DFT results

Task: estimate the SCAN result for rhombohedral Sn2Si3C2Ge3 (R3m).
Answer: electronic DOS in a window of about ±0.2 eV centered on the Fermi energy 0.115 states/eV per atom

Task: estimate the PBEsol result for rhombohedral CdBe3S3Se (R3m) (in the unit cell of Be3ZnS3Se).
Answer: ε(0) 9

Task: estimate the PBE0@PBE result for orthorhombic BiSrO2I (Cmcm) ((010) plane strained biaxially by -1%).
Answer: calculated band gap E_g 4.6 eV

Q: What does rev-vdW-DF2 give for rhombohedral GeSb2S2Te2 (R3m) (P = 4 GPa)?
A: The atomic volume is 24 Å^3/atom.

Task: estimate the MACE-MPA-0 (machine-learned potential) result for tetragonal MnAg7As4 (P-42m).
Answer: lowest optical-branch frequency at the BZ center (negative for an imaginary mode) -50.43 1/cm

Q: What does PBEsol give for orthorhombic TiZrPb2O6 (Imm2)?
A: The formation energy per atom is -2.5 eV per atom.

Task: estimate the PBEsol result for Ru2NiSi6 (Immm).
Answer: calculated band gap E_g 0.0 eV

Task: estimate the PW91 result for hexagonal PtIrMn6 (P-6m2).
Answer: formation energy per atom -0.2 eV per atom

Q: What does PBEsol give for BaHg2As2 (I4/mmm) (+2.4% uniaxial strain along [110])?
A: The a is 4.590 Å, the c-axis length is 12.19 Å, the crystal density is 8.905 g/cm3, the mean distance to the closest neighbouring atom is 2.893 Å, the minimum distance from Hg to its nearest neighbors is 2.877 Å and the longest Hg–X distance (X = first-shell neighbor) is 3.289 Å.

Q: What does LDA give for orthorhombic TaTiSi2 (Pmm2) (remark: without LO-TO splitting)?
A: The highest optical phonon frequency at Γ is 428 1/cm.

Task: estimate the PET-OMat-S (machine-learned potential) result for tetragonal InScYN3 (I4mm) ((110) plane strained biaxially by +3%).
Answer: atomic volume 14 Å^3/atom

Q: What does PBEsol give for cubic perovskite TiSrO3 (ε = +2% along [110], all other strain components zero)?
A: The lowest optical-branch frequency at the BZ center (negative for an imaginary mode) is -148.2 1/cm and the average high-frequency dielectric constant is 6.420.
Experimentally, unstrained TiSrO3 (cubic perovskite, Pm-3m) has an electronic permittivity of 5.1 (single crystal, ellipsometry).

Q: What does PBE give for Ni2Si (Fm-3m)?
A: The bulk modulus K is 168 GPa.
When Ni2Si (Pbnm, Pnma) is measured, the bulk modulus is 147 GPa (third-order Birch-Murnaghan fit to 75 GPa, X-ray diffraction).

Task: estimate the PBEsol result for 6H-SiC (P63mc) ((0001) plane strained biaxially by +4.5%).
Answer: perpendicular strain ε_⊥ along the (0001) normal -0.855 %

Task: estimate the PBEsol result for orthorhombic Al2TaTi (Pmmm) (remark: without LO-TO splitting).
Answer: highest optical phonon frequency at Γ 320 1/cm

Task: estimate the LDA result for hexagonal AuK5PSb (P63mc).
Answer: crystal density 3.421 g/cm3, mean distance to the closest neighbouring atom 2.967 Å, a 5.645 Å, c-axis length 19.18 Å and average first-shell bond length around the Sb site 2.666 Å

Task: estimate the MACE-MPA-0 (machine-learned potential) result for TiMn2 (P63/mmc) (+1.2% biaxial strain in the (0001) plane).
Answer: E(ε) − E(0) 3.100 meV per atom and mean biaxial stress (tension positive) 3.200 GPa

Task: estimate the PBEsol result for trigonal SnSi2Ge3 (P3m1).
Answer: electronic DOS in a window of about ±0.2 eV centered on the Fermi energy 0.061 states/eV per atom

Task: estimate the PBEsol result for orthorhombic Al4RhNi2Co (Pmmm).
Answer: a 2.886 Å, b 5.765 Å, c-axis length 5.776 Å, crystal density 6.690 g/cm3 and mean distance to the closest neighbouring atom 2.479 Å

Task: estimate the PBE result for cubic Ti5SiN8 (F-43m) ((001) plane strained biaxially by +1%).
Answer: effective mass of electrons 0.26 m₀

Task: estimate the r2SCAN result for tetragonal Zn4SeTe3 (P-4m2).
Answer: atomic volume 27 Å^3/atom

Q: What does PET-OMAD-S (machine-learned potential) give for a nanosheet of SnS2?
A: The average in-plane Young's modulus Y_2D is 63.41 N/m.

Q: What does PBE+D3(BJ) give for monoclinic ReMoW2Te8 (Pm) (-1.6% uniaxial strain parallel to [100])?
A: The atomic volume is 24 Å^3/atom.

Q: What does PBE give for PtNi3SiGe3 (Pm)?
A: The bulk modulus K is 136 GPa.